Lattice constant a: theory against experiment

Cs2LiGaF6 (P-3m1): calculated: PBEsol 6.196 Å | experiment: 6.249 Å (2L elpasolite, Cs2LiGaF6 type)
β-As2Te3: calculated: HSE06+D3 4.023 Å; r2SCAN+D3(BJ) 4.045 Å; r2SCAN+rVV10 4.051 Å | experiment: 4.047 Å (300 K, powder diffraction)
C40 NbSi2: calculated: LDA 4.745 Å; PBEsol 4.77 Å; PBE0 4.774 Å | experiment: 4.79 Å (C40)
Co2TlSe2 (I4/mmm): calculated: PBEsol 3.774 Å | experiment: 3.847 Å (X-ray diffraction); 3.831 Å (diffraction)